Simulation summary

HSE06 hybrid DFT gives double perovskite Ba2ScNbO6 in Fm-3m a calculated band gap of 4.24 eV.

r2SCAN+SOC gives InGeTe2 in R-3m (+1% uniaxial deformation along [1-100]) a calculated band gap of 0.00 eV.

Experiment gives H2 (P63/mmc) at ambient pressure a band gap of 14.5 eV (vacuum-ultraviolet absorption). HSE06+D3 gives H in Pa-3 (P = 3 GPa) (remark: doubtful: two programs disagree under rVV10) a calculated band gap of 9.96 eV.

Experimentally, SnZnP2 (I-42d) at ambient pressure has a band gap of 1.66 eV. M06-HF gives chalcopyrite SnZnP2 in I-42d (P = 1 GPa) a calculated band gap of 5.81 eV.

HSE06 hybrid DFT gives rhodium germanide (Rh2Ge) in P-62m a calculated band gap of 0.00 eV.

r2SCAN+rVV10 predicts that yttrium scandium indium nitride (Y2ScInN4) in P4/mmm ((001) biaxial strain, ε = -1.5%) has a calculated band gap of 0.33 eV.

HSE06 hybrid DFT predicts that Sn2Pb3Se2Te3 in Imm2 has a calculated band gap of 0.44 eV.

HSE06+D3 gives VSeBr in P2_1/m (P = 4 GPa) a calculated band gap of 1.05 eV.

HSE06 hybrid DFT predicts that Hg2Cd3Se2Te3 in R3m has a calculated band gap of 0.23 eV.

B1WC predicts that Ca2CdSeO6 in R3 (on the lattice of Ca2CdTeO6) has a calculated band gap of 2.58 eV.

LDA (VWN) predicts that Ga2ZnGeO6 in P-3m1 has a calculated band gap of 0.00 eV.

DSH predicts that IrPTe in P2_13 has a calculated band gap of 1.53 eV.